Simulation summary

orthorhombic Ba2In2Se5 (Pbca)
functional: MS2
lattice constant a: 12.348 Å
lattice constant b: 13.722 Å
lattice constant c: 13.256 Å
lab value: a = 12.225, b = 13.657, c = 13.182 Å (diffraction, on the paper's own axes)

vanadium aluminium carbide MAX phase
functional: r²SCAN0
lattice constant a: 2.859 Å
lattice constant c: 13.004 Å
lab value: a = 2.914, c = 13.19 Å (211 MAX phase)

melilite-type distrontium magnesium disilicate
functional: revPBE
lattice constant a: 8.155 Å
lattice constant c: 5.277 Å
lab value: a = 8.011, c = 5.164 Å (295 K, powder XRD)

monoclinic Ba6SbB3S12 (P21/c)
functional: vdW-DF3-opt2
lattice constant a: 12.834 Å
lattice constant b: 21.002 Å
lattice constant c: 8.321 Å
cell angle β: 101.45 degrees